Computed values

According to GGA-PBE, matlockite-type BaFBr has a cell volume per atom of 26 Å3/atom. When it is measured, the volume is 25.20 Å³/atom (diffraction).
According to GGA-PBE, ordered Mg₀.₅Zn₀.₅O (space group Pmn2₁, No. 31) (+2% equibiaxial strain in (001)) has a cell volume per atom of 13 Å3/atom.
At the PET-OMat-S (machine-learned potential) level, Cu6GaPb (space group Pmm2) (-1% uniaxial strain along [100]) shows a cell volume per atom of 14 Å3/atom.
According to revPBE, B11 TiAg has a cell volume per atom of 18 Å3/atom. Experimentally, TiAg (P4/mmm) has a volume of 17.17 Å³/atom (diffraction).
At the Stillinger-Weber (force field) level, ordered Cd₀.₇₅Zn₀.₂₅Se (space group P2₁, No. 4) (+1% uniaxial deformation along [001]) shows a cell volume per atom of 27 Å3/atom.
At the AM05 level, K₂AgFeH₆ (space group P4/mmm, No. 123) shows a cell volume per atom of 12 Å3/atom.
According to SevenNet-l3i5 (machine-learned potential), ordered Si₀.₅Ge₀.₅ (space group P6₃/mmc, No. 194) has a cell volume per atom of 18 Å3/atom.
According to GGA-PBEsol, Al2ZrO5 (space group Cmcm) has a cell volume per atom of 11 Å3/atom.
At the LDA level, In₆AlP₇ (space group I4̄m2, No. 119) shows a cell volume per atom of 24 Å3/atom.
At the GFN1-xTB (tight binding) level, rock-salt PbTe (space group Fm3̄m, No. 225) shows a cell volume per atom of 30 Å3/atom. In the lab, it shows a volume of 33.61 Å³/atom (298 K, diffraction).
According to RPBE, MgCdZn₂O₄ (space group Pm, No. 6) has a cell volume per atom of 14 Å3/atom.
At the MACE-MPA-0 (machine-learned potential) level, NbPS (space group Immm, No. 71) (+0.5% uniaxial deformation along [100]) shows a cell volume per atom of 16 Å3/atom. In experiments on unstrained NbPS (Immm), the volume is 16.08 Å³/atom (diffraction).
According to rev-vdW-DF2, InAlSeTe (space group P3m1) has a cell volume per atom of 30 Å3/atom.
According to GGA-PBEsol, IrNiGeSi (space group Pmc2₁, No. 26) (-1.5% uniaxial deformation along [010]) has a cell volume per atom of 14 Å3/atom.
According to GGA-PBEsol, AuCu₂I₃ (space group P3m1, No. 156) (-2.4% uniaxial deformation along [112̄0]) has a cell volume per atom of 28 Å3/atom.
According to SevenNet-0+D3(BJ) (machine-learned potential), LiBiSn₂O₆ (space group P4/mmm, No. 123) has a cell volume per atom of 13 Å3/atom.